Computed values

## Zr8ZnN4 in I4/m
r²SCAN results
bulk modulus: 145 GPa

## GaGe2SbO8 in Cmmm, temperature: 300
Boltzmann equation in PET-MAD, on a structure that the potential relaxed and DFT didn't results
relative weight of the Wigner coherence term in κ_lat at 300 K (BTE with an ML interatomic potential): 1.42 %
four-phonon scattering fraction for heat-carrying phonons at 300 K (BTE, MLIP): 3.6 %
phonon mean free path at 50% cumulative lattice thermal conductivity at 300 K (BTE, machine-learning potential): 57.3 nm
BTE-calculated a-axis lattice thermal conductivity κ_L at T = 300 K using a machine learning potential (MLP): 23.57 W/(m·K)
lattice thermal conductivity along the b axis at 300 K from the Boltzmann transport equation with a machine-learning potential: 28.00 W/(m·K)
lattice contribution to the c-axis thermal conductivity at 300 K from Boltzmann transport theory with a machine learning potential (MLP): 35.43 W/(m·K)

## Cr3K2Te6 in C2/m
r2SCAN+rVV10 results
remark: the magnetic order is undecided
total magnetic moment per atom: 0.78 μB per atom

## ordered AgIn0.5Ga0.5S2 in I-4, temperature: 600, bands: hse06, doping: 19
Boltzmann transport at a constant relaxation time (r2SCAN's bands fitted to HSE06's, with spin-orbit coupling) results
Seebeck coefficient at 600 K and a hole concentration of 10¹⁹ cm⁻³ in the constant relaxation time approximation: 489 μV K⁻¹
hole conductivity effective mass at 600 K and a carrier concentration of 10¹⁹ cm⁻³: 1.26 m_0
p-type complexity factor N_v*K* at 600 K and p = 10¹⁹ cm⁻³: 2.4
p-type PF_max (600 K, τ = 10 fs): 35.2 μW/(cm K²)
best-axis power factor S²σ at optimal hole doping at 600 K for a relaxation time of 10 fs: 37.5 μW/(cm K²)
ratio of the maximum p-type power factor along the best axis to the worst-axis power factor at the same carrier concentration and 600 K: 1.2

## Sc3SeS2 in Immm
GGA-PBEsol results
bulk modulus: 103 GPa

## ScBiO4 in P2/c
HSEsol results
calculated direct band gap: 2.92 eV
ρ: 7.21 g/cm3
E_compound − E_competing phases: 32 meV atom⁻¹

## Ti3CrAl2 in P-3m1
r²SCAN results
volume per atom: 15.2 Å3/atom

## Ba3Lu4O9 in R3
Boltzmann equation in r2SCAN results
relative coherence contribution to the lattice thermal conductivity at 300 K (BTE, r2SCAN): 33.68 %
max/min LTC anisotropy at 300 K (DFT-r2SCAN + BTE): 1.10
lowest principal lattice thermal conductivity at 300 K from the phonon Boltzmann equation with r2SCAN force constants: 1.48 W/(m·K)
r2SCAN average phonon linewidth-to-frequency ratio at 300 K: 5.9 %
κ_l,avg (300 K, phonon BTE, r2SCAN): 1.53 W/(m·K)

## ordered Mg0.25Hg0.25Zn0.5Se in I-42m
Boltzmann equation in r2SCAN+rVV10 results
relative coherence contribution to the lattice thermal conductivity at 300 K (BTE, r2SCAN): 4.46 %
max/min LTC anisotropy at 300 K (DFT-r2SCAN + BTE): 1.31
lowest principal lattice thermal conductivity at 300 K from the phonon Boltzmann equation with r2SCAN force constants: 1.97 W/(m·K)
mean ratio of phonon line width to phonon frequency at 300 K (DFT-BTE, r2SCAN): 2.30 %
κ_l,avg (300 K, phonon BTE, r2SCAN): 2.38 W/(m·K)

## La2TiO5 in Pnma, (210) surface
r²SCAN results
ionisation energy: 6.10 eV

## ZrMgN2 in P3m1, (10-12) surface plane
r²SCAN results
γ_surf: 1.54 J m⁻²

## MgN6 in Fddd
r2SCAN with independent particles and HSE06's gap, at 589 nm results
birefringence at 589 nm (if below the direct band gap): 0.634
refractive index at 589 nm (for photon energies below the direct gap): 1.63

## ZnBaCl4 in I41/a
HSE06 results
calculated bandgap: 6.18 eV

## Al2GaK4Si3O12Br in Cc
r²SCAN results
calculated bandgap: 5.01 eV

## ordered Hf0.25Ti0.75N in Pm-3m
r²SCAN results
rms Fermi velocity: 7.18 10⁵ m/s
plasma energy along the a direction: 7.35 eV
plasma frequency ω_p along b: 7.35 eV
ω_p,c: 7.35 eV

## PbLa3C in Pm-3m
r²SCAN results
total magnetic moment per atom: 0.00 μB per atom

## NiCr2S4 in C2/m
r²SCAN results
largest site-resolved magnetic moment: 2.62 μ_B
saturation magnetic polarisation J_s: 0.00 T
lab value: ordered moment = 1.57 μB (for Cr, 1.8 K, powder neutron diffraction)

## ThPdAl3 in I4mm
r²SCAN results
enthalpy of formation: -0.74 eV per atom

## CuPS in Pnma, (010) surface plane
r2SCAN+rVV10 results
γ_surf: 0.73 J m⁻²

## Ni2Co2MgY in Imm2, (011) surface plane
r²SCAN results
γ_surf: 1.74 J m⁻²

## 1T-SnSe2, temperature: 600, carriers: holes, doping: 19
r2SCAN's bands with HSE06+D3's correction to the gap (with spin-orbit coupling) results
calculated band gap in the presence of spin-orbit coupling: 1.08 eV
lab value: SnSe2 (trigonal, P-3m1): band gap = 0.97 eV

## PbTi3C2 in P63/mmc
r²SCAN results
shear elastic modulus: 105 GPa
modulus of elasticity in tension: 258 GPa

## orthorhombic GeS2 in Fdd2
r2SCAN+rVV10 results
total magnetic moment per atom: 0.00 μB per atom

## Ti4SiN3 in P63/mmc
r2SCAN with the coupling to phonons results
r2SCAN Sommerfeld coefficient: 12.99 mJ/(mol K²)

## MgAg2GeTe4 in I-4
r2SCAN+rVV10 results
bulk modulus: 44 GPa

## Cs12K3Au4 in Im-3m
revTPSS results
calculated bandgap: 0.00 eV

## Mg3MoO6 in R3
an independent-particle absorption spectrum (r2SCAN, shifted to HSE06's gap) results
remark: by direct transitions alone, 0.17 eV above the indirect gap
photon energy at which the absorption coefficient reaches 1 μm⁻¹: 4.02 eV

## Nb2Ba2O7 in P-1
r²SCAN results
enthalpy of formation: -3.09 eV per atom

## BiBeY in Cmcm
r2SCAN+rVV10 results
shear elastic modulus: 22 GPa
modulus of elasticity in tension: 56 GPa

## orthorhombic FeBiO3
r²SCAN results
volume per atom: 11.9 Å3/atom
lab value: FeBiO3 (R3c): volume = 12.47 Å³/atom (295 K, diffraction)

## orthorhombic ZnGeN2
Boltzmann equation in r2SCAN results
relative coherence contribution to the lattice thermal conductivity at 300 K (BTE, r2SCAN): 0.32 %
max/min LTC anisotropy at 300 K (DFT-r2SCAN + BTE): 1.07
lowest principal lattice thermal conductivity at 300 K from the phonon Boltzmann equation with r2SCAN force constants: 61.87 W/(m·K)
mean ratio of phonon line width to phonon frequency at 300 K (DFT-BTE, r2SCAN): 0.73 %
κ_l,avg (300 K, phonon BTE, r2SCAN): 64.03 W/(m·K)
direction-averaged κ_L (r2SCAN, 300 K, 20 nm grains): 6.83 W/(m·K)

## MgZn2BeO4 in I-42m, (103) surface
r²SCAN results
γ_surf: 1.48 J m⁻²